compound & symmetry & system & experiment & theory & remark & result \\
\hline
Al2PAs & P-4m2 & - & - & PBE+D4 & - & mean electron effective mass 0.29 m_e \\
F4MgSr & P4/mmm & - & - & DFT-PBEsol & - & elastic constant C11 126.2 GPa; elastic constant C12 72.53 GPa; elastic constant C13 48.06 GPa; elastic constant C33 200.9 GPa; elastic constant C44 -662.0 GPa \\
(110) MgAgAs-type LuNiSb surface & - & 10.9 Å film & - & DFT-PBEsol & - & surface energy 1.53 J/m2 \\
HfO4Zr & Pban & V_Hf^0, 24-atom cell, from the pure elements & - & DFT-PBE & - & formation energy 16.13 eV \\
rock-salt HfN & Fm-3m & - & shear modulus 174 GPa (rock salt), Young's modulus 420 GPa (ceramic, 298 K, stoichiometric, porosity unknown), C11 679 GPa (295 K, neutron scattering), C12 119 GPa (rock salt), C44 150 GPa (295 K, neutron scattering) & DFT (LDA) & - & density of states within about 0.4 eV of the Fermi level 0.289 states/eV per atom; shear modulus (Hill average) 181.9 GPa; Young's modulus (Hill average) 456.5 GPa; elastic constant C11 709.3 GPa; elastic constant C12 111.0 GPa; elastic constant C44 128.8 GPa \\
Mg2Si & Fm-3m & (110) surface, 11.2 Å film & bulk Mg2Si (Fm-3m): smallest direct gap 2.17 eV (roughly, at 77 K, by reflectivity) & PBE+D3(BJ) & - & theoretical smallest direct gap 0.395 eV \\
HfN3Zr2 & I4/mmm & V_N^0 (next to 4 Hf and 2 Zr), 30-atom cell, from the pure elements & - & DFT-PBE & doubtful: it includes the strain energy of another functional's geometry & formation energy 3.25 eV \\
SSeW & P-3m1 & 2D sheet, 4 layers & - & DFT (LDA) & - & hole mass (harmonic mean over directions) 0.718 m_e \\